K4PbO4 (P-1): calculated and measured properties

Volume. Calculations give 21.06 Å³/atom with AM05, 20.47 Å³/atom with GGA-PBEsol, 20.71 Å³/atom with PET-OMAD-S (machine-learned potential), 20.82 Å³/atom with r²SCAN, 22.02 Å³/atom with MACE-MPA-0 (machine-learned potential), 21.88 Å³/atom with GGA-PBE and 20.58 Å³/atom with r2SCAN+rVV10. Measurements give 20.79 Å³/atom (diffraction).